Calculated properties

KNaI2 [R-3m], biaxially strained by +1.5% in the (0001) plane
functional: RPBE
calculated smallest valence-to-conduction band gap at the same k-point: 3.668 eV

TlGaPAs [Pmm2], +2% uniaxial strain along [001], other dimensions held
functional: GGA-PBEsol
ΔE vs. the undeformed cell: 2.629 meV per atom
σ (uniaxial, tension positive): 1.782 GPa

LaMnCu5 [Pnma]
functional: GGA-PBE
E_form: -0.1 eV atom⁻¹

HfZrTi2N4 [Pmmm], biaxially strained by +1.6% in the (010) plane
functional: r²SCAN
average volume per atom: 11 Å³ per atom

Sr2ZrTiO6 [Amm2]
functional: MACE-MPA-0+D3(BJ) (machine-learned potential)
G_VRH: 60.17 GPa
Hill Young's modulus E_H: 157.1 GPa
Voigt-Reuss-Hill Poisson ratio ν_VRH: 0.305
longitudinal acoustic velocity (polycrystalline average): 6.524 km/s
polycrystalline shear wave velocity: 3.454 km/s
Debye temperature from elastic constants: 482.6 K

PtZnSi [F-43m]
functional: SevenNet-l3i5 (machine-learned potential)
elastic stiffness c11: 120.2 GPa
elastic stiffness c12: 132.4 GPa
elastic stiffness c44: -8.36 GPa

MgZnO2 [C2], uniaxially strained by +1.5% along [010]
functional: GGA-PBE
calculated smallest valence-to-conduction band gap at the same k-point: 1.907 eV
experiment: MgZnO2 (alloy, P63mc): band gap = 4.5 eV (film)

SnPb2CGe2 [I-4m2]
functional: GGA-PBEsol
calculated band gap: 0.0 eV

HCoSe2 [Cmcm]
functional: PET-OMat-S (machine-learned potential)
average volume per atom: 17 Å³ per atom

YScGa4N6 [Cm]
functional: SevenNet-l3i5 (machine-learned potential)
G_VRH: 58.62 GPa
Hill Young's modulus E_H: 155.6 GPa
Voigt-Reuss-Hill Poisson ratio ν_VRH: 0.327
longitudinal acoustic velocity (polycrystalline average): 6.595 km/s
polycrystalline shear wave velocity: 3.344 km/s
Debye temperature from elastic constants: 473.2 K

La2ScFeO6 [P4/mmm]
functional: MACE-MPA-0 (machine-learned potential)
average volume per atom: 13 Å³ per atom

HfPtS4 [C2/m]
functional: PET-OMAD-S (machine-learned potential)
remark: doubtful: it includes the strain energy of another functional's geometry
E_form: -0.9 eV atom⁻¹

Sc4VN5 [R-3m]
functional: MACE-MPA-0 (machine-learned potential)
lowest zone-center optical phonon frequency (negative if imaginary): 90.49 cm⁻¹

Co3NiC2 [Pm], +2.4% biaxial strain in the (001) plane
functional: GGA-PBEsol
average volume per atom: 9 Å³ per atom

PtS [P42/mmc], +1.5% biaxial strain in the (100) plane
functional: GGA-PBEsol
lowest zone-center optical phonon frequency (negative if imaginary): 104.8 cm⁻¹

GaAl7N8 [P3m1], -1.5% biaxial strain in the (0001) plane
functional: SevenNet-l3i5 (machine-learned potential)
ΔE vs. the undeformed cell: 6.814 meV per atom
average in-plane stress (tensile positive): -6.946 GPa

InGa5P5As [P3m1]
functional: GGA-PBE
cell parameter a: 3.974 Å
c-axis lattice parameter: 19.51 Å
crystal density: 4.315 g/cm³
mean distance to the closest neighbouring atom: 2.404 Å
minimum distance from Ga to its nearest neighbors: 2.369 Å
maximum first-shell bond length around gallium: 2.480 Å

InGaP2 [P3m1]
functional: GGA-PBEsol
calculated band gap: 0.7 eV
experiment: Ga0.5In0.5P (alloy, F-43m): band gap = 1.9 eV (298 K, direct, random alloy (disordered Ga/In))

Fe2PtNi [Pmmm]
functional: PET-OMat-S (machine-learned potential)
average volume per atom: 13 Å³ per atom

NiSi2 [Fm-3m]
functional: GGA-PBE
remark: without LO-TO splitting
ω_max(Γ): 319 cm⁻¹

Ge2SiN4 [P21/m], biaxially strained by -1.6% in the (010) plane
functional: SevenNet-l3i5+D3(BJ) (machine-learned potential)
ΔE vs. the undeformed cell: 7.931 meV per atom
average in-plane stress (tensile positive): -6.848 GPa

B2CS [R3m], biaxially strained by +1.2% in the (11-20) plane
functional: GGA-PBEsol
ΔE vs. the undeformed cell: 2.833 meV per atom
average in-plane stress (tensile positive): 4.273 GPa

Sc3InN4 [Cmmm]
functional: GGA-PBEsol
cell parameter a: 6.355 Å
lattice parameter b: 9.079 Å
c-axis lattice parameter: 3.203 Å
crystal density: 5.494 g/cm³
mean distance to the closest neighbouring atom: 2.233 Å

rock-salt CdS [Fm-3m]
functional: PBE+D3
average volume per atom: 20 Å³ per atom
experiment: CdS (F-43m): volume = 24.81 Å³/atom (diffraction)